Cr(BF$_4$)$_2$ (C2/c, no. 15) by r2SCAN+U => gap slope with pressure -121 meV/GPa, calculated gap slope with log volume 1.86 eV, calculated least direct gap slope with log volume 1.75 eV, log moment slope with log volume 0.01, hydrostatic bulk modulus 15.3 GPa
C8H10Ag2N6O4S (C2/c) by r2SCAN+rVV10 => gap slope with pressure -30.3 meV/GPa, calculated gap slope with log volume 0.84 eV, calculated least direct gap slope with log volume 0.71 eV, hydrostatic bulk modulus 27.6 GPa
tetragonal potassium antimony hexafluoride (P4$_2$/mcm, no. 132) by r²SCAN => gap slope with pressure 36.0 meV/GPa, calculated gap slope with log volume -0.78 eV, calculated least direct gap slope with log volume -0.78 eV, hydrostatic bulk modulus 21.7 GPa
Na3CrCl6 (P-31c) by r2SCAN+U => gap slope with pressure 5.4 meV/GPa, calculated gap slope with log volume -0.12 eV, calculated least direct gap slope with log volume -0.16 eV, log moment slope with log volume 0.06, hydrostatic bulk modulus 22.5 GPa
NaInTe$_2$ (I4/mcm, no. 140) by r2SCAN+rVV10 => gap slope with pressure -51.7 meV/GPa, calculated gap slope with log volume 1.25 eV, calculated least direct gap slope with log volume 0.76 eV, hydrostatic bulk modulus 24.2 GPa
Sr$_5$Mn$_4$O$_{10}$(CO$_3$) (Pm, no. 6) by r2SCAN+U => gap slope with pressure 3.1 meV/GPa, calculated gap slope with log volume -0.36 eV, calculated least direct gap slope with log volume -0.53 eV, log moment slope with log volume 0.20, hydrostatic bulk modulus 118 GPa
magnesium tetraborate (MgB$_4$O$_7$) (Cmcm, no. 63) by r²SCAN => gap slope with pressure 37.9 meV/GPa, calculated gap slope with log volume -8.37 eV, calculated least direct gap slope with log volume -8.45 eV, hydrostatic bulk modulus 220 GPa
CsS3 (P-1) by r2SCAN+rVV10 => gap slope with pressure -84.5 meV/GPa, calculated gap slope with log volume 1.28 eV, calculated least direct gap slope with log volume 0.36 eV, hydrostatic bulk modulus 15.2 GPa
CaLaTi$_2$O$_6$ (P2, no. 3) by r2SCAN+U => gap slope with pressure -28.4 meV/GPa, calculated gap slope with log volume 5.00 eV, log moment slope with log volume 0.39, hydrostatic bulk modulus 176 GPa
(C$_4$H$_{10}$N$_2$)(C$_6$H$_6$O$_2$) (P-1, no. 2) by r2SCAN+rVV10 => gap slope with pressure -102 meV/GPa, calculated gap slope with log volume 1.41 eV, calculated least direct gap slope with log volume 1.13 eV, hydrostatic bulk modulus 13.8 GPa
NiInF6 (P-1) by r2SCAN+U => gap slope with pressure 13.9 meV/GPa, calculated gap slope with log volume -0.48 eV, calculated least direct gap slope with log volume 0.01 eV, log moment slope with log volume 0.23, hydrostatic bulk modulus 34.6 GPa
CaCu4Ge (F-43m) by r²SCAN => gap slope with pressure 4.0 meV/GPa, calculated gap slope with log volume -0.41 eV, calculated least direct gap slope with log volume -2.97 eV, hydrostatic bulk modulus 102 GPa
Ag1 Nb1 Rb2 Se4 (Fddd) by r2SCAN+rVV10 => gap slope with pressure -13.6 meV/GPa, calculated gap slope with log volume 0.25 eV, calculated least direct gap slope with log volume 0.27 eV, hydrostatic bulk modulus 18.3 GPa
Li$_2$P$_2$S$_6$ (C2/m, no. 12) by r²SCAN => gap slope with pressure -26.6 meV/GPa, calculated gap slope with log volume 0.47 eV, calculated least direct gap slope with log volume 0.10 eV, hydrostatic bulk modulus 17.7 GPa
MnAlO(PO$_4$) (P2$_1$/c, no. 14) by r2SCAN+U => gap slope with pressure -23.2 meV/GPa, calculated gap slope with log volume 1.78 eV, calculated least direct gap slope with log volume 1.78 eV, log moment slope with log volume 0.06, hydrostatic bulk modulus 76.5 GPa
CaNiSi2O6 (C2/c) by r2SCAN+U => gap slope with pressure 24.5 meV/GPa, calculated gap slope with log volume -2.96 eV, log moment slope with log volume 0.00, hydrostatic bulk modulus 121 GPa; vs expt.: bulk modulus 124 GPa (single crystal, single-crystal X-ray P-V data to 7.76 GPa)